Computed values

[r2SCAN] Sr2Sb2O7 weberite: volume per atom = 13.6 A^3/atom
[r2SCAN] orthorhombic Ba2TmCu3O7 in Pmmm: volume per atom = 13.1 A^3/atom
[r2SCAN+rVV10] trigonal BaCd2SbAs in P3m1: volume per atom = 29.7 A^3/atom
[r2SCAN+rVV10] monoclinic PdC6N2H18Cl2 in C2/m: volume per atom = 9.2 A^3/atom; vs experiment: volume = 9.79 Å³/atom (diffraction)
[r2SCAN] tetragonal ZrTi2Co3 in P4/mmm: volume per atom = 14.3 A^3/atom
[r2SCAN] monoclinic Au2Zn8Sn in C2/m: volume per atom = 17.0 A^3/atom
[r2SCAN] monoclinic Y2MgHfO6 in P2_1/c: volume per atom = 12.1 A^3/atom
[r2SCAN+rVV10] tetragonal Ba2YPd3Sb4 in P-4m2: volume per atom = 26.3 A^3/atom